Calculated properties

Q: What does HSE06@PBE give for LaYO₃ (P-3m1, #164)?
A: The calculated direct gap E_g,dir is 5.783 eV.

Task: estimate the DFT (r2SCAN) result for tetragonal WO₃ (P4/ncc, #130).
Answer: calculated direct gap E_g,dir 1.541 eV
In experiments on WO3 (P21/c), the smallest direct gap is 3.5 eV (direct optical gap, photoelectrochemical).

Task: estimate the DFT (LDA) result for PbZrO₃ (P4mm, #99) ((001) in-plane biaxial strain of +1.5%).
Answer: calculated direct gap E_g,dir 2.459 eV

Task: estimate the DFT (LDA) result for ordered AlSe₀.₅S₀.₅ (R3m, #160).
Answer: calculated direct gap E_g,dir 2.197 eV

Task: estimate the GW (G0W0 from PBE) result for TiSi3O8 (Cmmm).
Answer: calculated direct gap E_g,dir 4.073 eV

Q: What does GW (G0W0 from PBE) give for ordered Mg₀.₅Zn₀.₅Te (P-4m2, #115) ((001) in-plane biaxial strain of +3%)?
A: The calculated direct gap E_g,dir is 2.314 eV.

Q: What does DFT (r2SCAN) give for rock-salt RbBr (Fm-3m, #225) (pressurized to 1 GPa)?
A: The calculated direct gap E_g,dir is 5.048 eV.
As measured, RbBr (rocksalt, Fm-3m) at ambient pressure has a band gap of 7.4 eV.

Q: What does DFT (PBEsol) give for TiSiO₄ (F-43m, #216)?
A: The calculated direct gap E_g,dir is 4.220 eV.

Task: estimate the DFT (PBE) result for Be₃MgO₄ (I-42m, #121) ((100) in-plane biaxial strain of -1%).
Answer: calculated direct gap E_g,dir 5.734 eV

Q: What does hybrid DFT (HSE06) give for Li₂VNbO₆ (R-3, #148)?
A: The calculated direct gap E_g,dir is 2.487 eV.

Q: What does PBE0@PBE give for ordered Ge₀.₅Si₀.₅O₂ (Cmmm, #65) (uniaxial [001] strain of +2.4%)?
A: The calculated direct gap E_g,dir is 5.612 eV.

Task: estimate the rev-vdW-DF2 result for ScB₂N₃ (C2/m, #12) (remark: doubtful: the cells may differ in a second way, such as a distortion that only some of them made, so their differences needn't come from the stated change).
Answer: calculated direct gap E_g,dir 1.471 eV

Task: estimate the DFT (r2SCAN) result for Sr₂InSbO₆ (P4/mmm, #123) (fixed Ba₂InSbO₆ cell).
Answer: calculated direct gap E_g,dir 1.814 eV
When unstrained Sr2InSbO6 (P21/c) is measured, the band gap is 4.2 eV (powder, diffuse reflectance).

Q: What does HSE03 give for a 2D sheet of ordered CdS₀.₅Se₀.₅?
A: The calculated direct gap E_g,dir is 2.345 eV.

Q: What does hybrid DFT (HSE06) give for PbTiO₄ (Cmmm, #65) (biaxially strained by +2.4% in the (001) plane, cell otherwise fixed)?
A: The calculated direct gap E_g,dir is 2.106 eV.

Q: What does DFT (PBEsol) give for HfZrGe2O8 (Pmm2)?
A: The calculated direct gap E_g,dir is 1.117 eV.